## ilmenite-type MnO₃Sn [R3̄]
SevenNet-0 (machine-learned potential) results
volume: 13 Å³/atom
observed: volume = 12.02 Å³/atom (diffraction)

## Sr2CuSbO6 [Fm-3m], +2% uniaxial strain along [001]
DFT (PBEsol) results
volume: 12 Å³/atom

## FePdSi₄ [R3̄m]
r2SCAN meta-GGA results
volume: 14 Å³/atom

## HfO₈Zr₃ [Pmmm]
SevenNet-0 (machine-learned potential) results
volume: 11 Å³/atom

## B₂PSb [R3m], under 8 GPa
DFT (PBEsol) results
volume: 14 Å³/atom

## Li₂MgSn [Fm3̄m]
PET-OMat-S (machine-learned potential) results
volume: 18 Å³/atom

## Pb₂SSe [R3̄m]
DFT (PBEsol) results
volume: 27 Å³/atom

## beta-AgBiSe₂
MACE-MPA-0 (machine-learned potential) results
volume: 25 Å³/atom
observed: volume = 24.77 Å³/atom (diffraction)

## Ge5Sn [I-4m2], +0.75% uniaxial strain along [001]
DFT (PBEsol) results
volume: 25 Å³/atom

## OSeZr [F4̄3m]
r2SCAN meta-GGA results
volume: 18 Å³/atom

## Li₂NbPS₆ [R3]
PET-MAD-S 1.6+D3(BJ) (machine-learned potential) results
volume: 21 Å³/atom

## Ag₃Cu₂GaNi₂ [Pmmm], under 3 GPa
PET-MAD-S 1.6 (machine-learned potential) results
volume: 13 Å³/atom